First-principles data

CdMgTe$_2$ (P3m1), [11$\bar{2}$0] axis strained uniaxially by +1.5%; DFT (LDA); volume 33.0 Å³/atom
CaO$_6$Ru$_2$Zr (R32), under 10 GPa pressure; DFT (PBE); net magnetic moment 0.13 μB/atom
antifluorite lithium oxide; DFT (PBEsol); static dielectric constant 7.3; vs experiment: static permittivity 8.1 (single crystal, 298 K)
AlAsGaSb (Pmm2), biaxial ε$_∥$ = -1%, (001) plane; DFT (PBE) (remark: without LO-TO splitting); highest zone-center phonon frequency 339 cm-1
Fe$_3$O$_6$Te (R3); DFT (r2SCAN); density of states within about 0.2 eV of the Fermi level 0.494 states/eV per atom; spin polarisation near the Fermi level -10.96 %; largest spin moment on one atom 3.902 μB
Nb$_4$P$_8$Pd$_3$ (P$\bar{4}$m2), under 9 GPa pressure; DFT (PBE); volume 14.6 Å³/atom
fcc cobalt; revTPSS; calculated band gap 0.00 eV; vs experiment: band gap 0 eV (A1, metallic, no gap)
In2AlN2As (P3m1); DFT (PBEsol); formation energy -0.27 eV/atom
CsCl-type CoHf; PET-OMat-S (machine-learned potential) (remark: not the ground state); volume 15.7 Å³/atom; vs experiment: volume 15.84 Å³/atom (diffraction)
alpha-CrO$_4$Sr$_2$ (I4/mmm); DFT (PBEsol); density of states within about 0.2 eV of the Fermi level 0.374 states/eV per atom; spin polarisation near the Fermi level 90.23 %; largest spin moment on one atom 1.764 μB
Co2Ni2GeSi3 (Pm), +1% uniaxial strain along [001]; GFN1-xTB (tight binding); energy relative to the unstrained cell 0.371 meV/atom; uniaxial stress, positive in tension 1.038 GPa
FeMgO$_3$ (R$\bar{3}$); rev-vdW-DF2 (remark: doubtful: it includes the strain energy of another functional's geometry); formation energy -2.03 eV/atom